DFT results

CsCuF₃ [I4/mcm]
functional: GGA-PBEsol
bulk modulus: 33 GPa

LaRhAgGa2 [P4/nmm]
functional: PET-OMAD-S (machine-learned potential)
volume: 19.4 Å³/atom

In₂GaTe₃ [P3̄m1], silicon atom occupying a gallium lattice site (SiGa), substituted fraction x = 1/4
functional: r²SCAN
density of states within about 0.4 eV of the Fermi level: 0.420 states/eV per atom

Cu₃Ge [Pm3̄m], (311) face, 11.0 Å thin film
functional: r²SCAN
surface energy: 1.30 J/m2

ScCu₆Si₂ [P4/mmm], neutral silicon vacancy defect (VSi), pure-element reservoirs, 36-atom supercell
functional: GGA-PBEsol
formation energy: 1.75 eV

TaRu₃B [Pm3̄m], neutral tantalum antisite on the ruthenium site (TaRu), pure-element reservoirs, 35-atom supercell
functional: HSE
remark: doubtful: it includes the strain energy of another functional's geometry
formation energy: 1.72 eV

HfZr2CN2 [I4/mmm], P substituting for C, 1 in 5
functional: r²SCAN
lattice constant a: 3.284 Å
lattice constant c: 13.98 Å
mean distance from the doped site to its 6 nearest neighbours: 2.450 Å
change in volume per atom: 2.806 %

Ti₃Sb [Pm3̄m], (311) face, 12.4 Å thin film
functional: GGA-PBEsol
theoretical band gap: 0.00 eV
measured: bulk Ti3Sb (Pm-3n): band gap 0 eV (a metal, no gap)